Calculated properties

Calculations on CaPd2P2 (I4/mmm) (at the lattice parameters of CaPd2As2) with PBE yield a mean distance to the nearest neighbour of 2.635 Å and a mean distance from the P site to its 5 nearest neighbours of 2.536 Å.
With GLLB-SC, we obtain for WMoSe2Te2 (P3m1) a mean electron mass of 0.46 m_e.
Calculations on Ir (iridium) with LDA yield a volume of 13.9 Å³/atom. In experiments on it, the volume is 14.15 Å³/atom (diffraction).
Calculations on t-zirconium oxide (-0.8% [100] uniaxial strain) with GW (G0W0@LDA) yield a calculated band gap of 5.76 eV. As measured, unstrained ZrO2 (tetragonal, P42/nmc) has a band gap of 5.8 eV.
With MACE-MPA-0 (machine-learned potential), we obtain for TiPt2NiSi4 (Pm) (+0.75% [010] uniaxial strain) an energy relative to the unstrained cell of 0.173 meV/atom and a uniaxial stress, positive in tension of 0.505 GPa.
Calculations on InAlPAs (P3m1) with PBEsol yield a lowest optical phonon at the zone centre (negative if imaginary) of 57.34 cm⁻¹.
Calculations on Ga4PAsSb2 (Cm) with GW (G0W0@PBE) (remark: doubtful: the step to a band edge, which was taken from another method's bands, may not hold here) yield a calculated smallest direct gap of 0.939 eV.
Calculations on Hf3NiSi4 (Pm) (+0.75% biaxial strain in the (010) plane) with PBEsol yield a density of states within about 0.2 eV of the Fermi level of 0.473 states/eV per atom, an energy relative to the unstrained cell of 1.126 meV/atom and a mean in-plane stress, positive in tension of 1.427 GPa.
Calculations on Ta3Mo3N4 (P4mm) with SevenNet-0 (machine-learned potential) (remark: without LO-TO splitting) yield a top optical phonon of 557 cm-1.
With MACE-MPA-0 (machine-learned potential), we obtain for Sc5InN6 (P2/m) (+2% axial strain along [010] at fixed cross-section) (remark: without LO-TO splitting) a top optical phonon of 611 cm-1.
With PET-OMAD-S (machine-learned potential), we obtain for GaAlP2 (P3m1) a volume of 20.3 Å³/atom.
With PBE, we obtain for a 2D sheet of InS (indium monosulfide) an ionization energy of 6.34 eV.
With PBE, we obtain for CsCl-type CoSi (Pm-3m) (remark: doubtful: it includes the strain energy of another functional's geometry) an energy of formation of -0.38 eV/atom. Experimentally, CoSi (P213) has a formation enthalpy of -100.4 kJ/mol, or -0.5203 eV/atom (298 K).
Calculations on YSc3Al2N6 (Cm) (-0.5% [001] uniaxial strain) with PET-MAD-S 1.6 (machine-learned potential) yield a volume of 11.3 Å³/atom.
Calculations on PdP2 (palladium diphosphide) (C2/c) with r2SCAN yield a calculated smallest direct gap of 0.864 eV.
With AM05, we obtain for HfTa2N3 (P-3m1) a density of states within about 0.2 eV of the Fermi level of 0.352 states/eV per atom.
Calculations on GeSi5N8 (R-3m) with PET-OMat-S (machine-learned potential) yield a volume of 8.7 Å³/atom.
With PBE, we obtain for BaMgTi2O6 (Pmm2) (remark: without LO-TO splitting) a top optical phonon of 790 cm-1.
Calculations on Hf2Si3C5 (R3m) with PBE yield a lowest optical phonon at the zone centre (negative if imaginary) of 11.41 cm⁻¹.
Calculations on Sn2STe (P4/mmm) with HSE03 (remark: doubtful: the step to a band edge, which was taken from another method's bands, may not hold here) yield a calculated band gap of 0.00 eV.
With PET-OMAD-S (machine-learned potential), we obtain for Hf2NbO6 (P-3m1) (+1.5% [1-100] uniaxial strain) a volume of 10.5 Å³/atom.
Calculations on Sr2RuNbO6 (I4/m) with MACE-MPA-0 (machine-learned potential) (remark: without LO-TO splitting) yield a top optical phonon of 683 cm-1.
Calculations on GeSi3 (P3m1) with PBEsol (remark: doubtful: the gap is so narrow that the bands may be inverted) yield a mean electron mass of 0.27 m_e.
With PBEsol, we obtain for LiCu4PBi2 (P4/mmm) a density of states within about 0.2 eV of the Fermi level of 0.309 states/eV per atom.